Formula; Symmetry; System; Theory; Remark; Result; lab value
L12-ordered Au3Cu; -; -; optB86b-vdW; without LO-TO splitting; highest Γ-point phonon frequency 161 cm^-1; -
AlSnTe3; P-31m, No. 162; (0001) in-plane biaxial strain of +1%; rVV10; -; "E(ε) − E(0) 1.894 meV per atom; direction-averaged in-plane stress σip (positive for tension) 0.893 GPa"; -
NaTlS; P4/nmm, No. 129; -; hybrid DFT (HSE06); -; computed minimum direct band gap 1.884 eV; -
Mg2Y2HgAu3; I4mm, No. 107; -; hybrid DFT (HSE06); -; "D(E) averaged from about 0.2 eV below to about 0.2 eV above EF 0.380 states/eV per atom; Hill-averaged shear modulus GH 34.01 GPa; Young's modulus (Voigt–Reuss–Hill average) 88.07 GPa; second-order elastic constant C11 122.1 GPa; second-order elastic constant C12 27.27 GPa; second-order elastic constant C13 58.81 GPa"; -
TaIrNiZn; I-4m2; -; DFT (r2SCAN); -; "D(E) averaged from about 0.2 eV below to about 0.2 eV above EF 0.301 states/eV per atom; Fermi velocity averaged over the Fermi surface 2.349 10⁵ m/s; Drude plasma energy ħω_p averaged over directions 1.538 eV; ħω_p,ab 1.661 eV; bulk resistivity × MFP, directional mean 85.04 10⁻¹⁶ Ω m²; product of resistivity and electron mean free path in the ab plane 83.79 10⁻¹⁶ Ω m²"; -
TlInSeCl6; I-4, No. 82; under uniaxial strain of -2.4% in the [001] direction, other dimensions fixed; DFT (PBEsol); -; "E(ε) − E(0) 1.408 meV per atom; uniaxial stress (+ tensile, − compressive) -0.761 GPa"; -
Ba3CaH4N4; I4mm, No. 107; -; TPSS; -; formation energy from the elements -0.6 eV per atom; -
W3NbC2N2; Pmm2; on the lattice of Ta3NbC2N2; DFT (LDA); -; D(E) averaged from about 0.2 eV below to about 0.2 eV above EF 0.288 states/eV per atom; -
ScNi2Pb; Fm-3m, No. 225; -; PBEsol+DMFT; -; "largest long-lived d-shell local moment in the paramagnetic state 0.082 μB; max. instantaneous d moment 0.958 μB; mass enhancement m*/m 1.286"; -
Cu4SnSiS6; Cm, No. 8; -; DFT (r2SCAN); -; computed energy gap 0.5 eV; Cu2Sn0.5Si0.5S3 (alloy, Cc): band gap = 1.4 eV
magnesium cyanamide; R-3m, No. 166; (11-20) in-plane biaxial strain of +1%; DFT (r2SCAN); without LO-TO splitting; highest Γ-point phonon frequency 2160 cm^-1; -
ScAlGa; I4/mmm, No. 139; -; r2SCAN+rVV10; doubtful: it includes the strain energy of another functional's geometry; formation energy from the elements -0.6 eV per atom; -
Cu2GaAl2; P-3m1; -; DFT (r2SCAN); -; volume per atom 15 Å³/atom; -
Cu2ZnGa2Se5; Cm, No. 8; -; DFT (PBEsol); -; B0 69 GPa; -
Hf2GaZn3; R-3m, No. 166; -; DFT (PBEsol); -; "second-order elastic constant C33 219.7 GPa; second-order elastic constant C44 79.78 GPa; Drude plasma energy ħω_p averaged over directions 3.957 eV; ħω_p,ab 3.949 eV; Drude plasma energy ħω_p along the c axis 3.973 eV; bulk resistivity × MFP, directional mean 12.28 10⁻¹⁶ Ω m²"; -
Rb2AuCuSe2; C2/m, No. 12; -1% [001] uniaxial strain; DFT (r2SCAN); -; volume per atom 34 Å³/atom; -